Simulation summary

InAl3STe5 (Cm), at 1.5 GPa; HSE06 hybrid DFT (remark: doubtful); electron effective mass m*: 0.26 m_e
arsenic (Pm-3m); r2SCAN+rVV10; mean atomic volume: 20 A^3/atom [expt.: As (R-3m): volume 21.33 Å³/atom (78 K, diffraction)]
Sc$_{6}$Mg$_{2}$N (Fm-3m); rMS-RPBEl; N(E) within ~0.2 eV of E$_{F}$: 0.912 states/eV per atom
Sn4Hg2S3Te3 (Pm); HSE06 hybrid DFT; shortest Hg–neighbor distance in the first coordination shell: 2.522 angstrom; longest Hg–X distance (X = first-shell neighbor): 2.533 angstrom
dipotassium cyanamide (C2/m); HSE06 hybrid DFT (remark: doubtful); m$_{h}$* (harmonic average over directions): 3.020 m_e
TlU$_{2}$Se$_{6}$ (Immm), (001)-plane biaxial strain: +3.6%; GGA-PBEsol; N(E) within ~0.2 eV of E$_{F}$: 1.616 states/eV per atom; spin polarisation of the electronic states near the Fermi level: 92.21 %; largest on-site spin moment: 1.724 μ_B; strain energy: 23.59 meV per atom; average in-plane stress (σ$_{xx}$ + σ$_{yy}$)/2 (tensile > 0): 3.772 GPa
Zr$_{4}$GeCdC$_{2}$ (P-6m2); r2SCAN meta-GGA; mean atomic volume: 17 A^3/atom
C16 CuAl$_{2}$, -0.75% uniaxial strain parallel to [100]; GGA-PBEsol; N(E) within ~0.2 eV of E$_{F}$: 0.345 states/eV per atom; strain energy: 0.375 meV per atom; axial stress under uniaxial loading (tensile positive): -1.173 GPa
Pd$_{8}$Mo (I4/mmm), (001) in-plane biaxial strain of +1.5%, no out-of-plane cell relaxation; GGA-PBEsol; strain energy: 9.082 meV per atom; average in-plane stress (σ$_{xx}$ + σ$_{yy}$)/2 (tensile > 0): 6.340 GPa
HfPd2In (P4/mmm); GGA-PBEsol; formation enthalpy: -0.6 eV per atom
RuNbGe (P-6m2); GGA-PBEsol (remark: without LO-TO splitting); maximum zone-center phonon frequency (no LO-TO splitting): 274 cm^-1
Li$_{8}$AuCu (I4$_{1}$/a), (001)-plane biaxial strain: -0.5%; HSE06 hybrid DFT; computed band-gap energy: 0.0 eV
C$_{6}$H$_{4}$F$_{4}$Br$_{2}$P$_{2}$ (P-1), under 3 GPa; r2SCAN+D3(BJ); mean atomic volume: 13 A^3/atom
CoMnGe (P6$_{3}$/mmc); r2SCAN meta-GGA; net magnetization: 1.4 μ_B/atom [expt.: net moment 0.927 μB/atom]
MgVN2 (R-3m), spins alternating (10-11) planes; HSE06 hybrid DFT (remark: doubtful: it includes the strain energy of another functional's geometry); ΔE with respect to the FM-initialized state: 24.59 meV per V atom
YAu$_{5}$S$_{4}$ (P-1); GGA-PBEsol; computed band-gap energy: 0.4 eV
Al$_{4}$Ni$_{2}$IrRu (Pmm2), (001)-plane biaxial strain: +2.25%; r2SCAN meta-GGA; mean atomic volume: 13 A^3/atom
Al$_{4}$InRhSc (P4/mmm); r2SCAN meta-GGA; C33: 195.3 GPa; C44: 59.35 GPa; ν$_{VRH}$: 0.247; longitudinal wave velocity of the polycrystalline aggregate: 6.183 km s⁻¹; shear sound speed (polycrystalline): 3.585 km s⁻¹; Debye temperature from elastic constants: 454.1 K
VFe5S8 (Pm), at 20 GPa; r2SCAN meta-GGA; N(E) within ~0.4 eV of E$_{F}$: 0.489 states/eV per atom
NbLu$_{2}$LiO$_{6}$ (P2$_{1}$/c); SevenNet-l3i5 (machine-learned potential); mean atomic volume: 12 A^3/atom
Mo$_{4}$Co$_{2}$Ta$_{3}$ (P-3m1); GGA-PBEsol; N(E) within ~0.2 eV of E$_{F}$: 1.007 states/eV per atom; spin polarisation of the electronic states near the Fermi level: 11.17 %; largest on-site spin moment: 1.248 μ_B
Mg$_{2}$PbSeTe$_{2}$ (Cm), lattice fixed to that of PbCd$_{2}$SeTe$_{2}$; OFR2; m$_{h}$* (harmonic average over directions): 0.793 m_e
Al$_{2}$FeLa$_{3}$O$_{9}$ (Cmmm), +0.8% uniaxial strain parallel to [010]; r2SCAN meta-GGA; net magnetization: 0.3 μ_B/atom
HfZr3Se12 (Cm), -1.5% uniaxial strain along [010]; SevenNet-0+D3(BJ) (machine-learned potential); strain energy: 0.952 meV per atom; axial stress under uniaxial loading (tensile positive): -0.908 GPa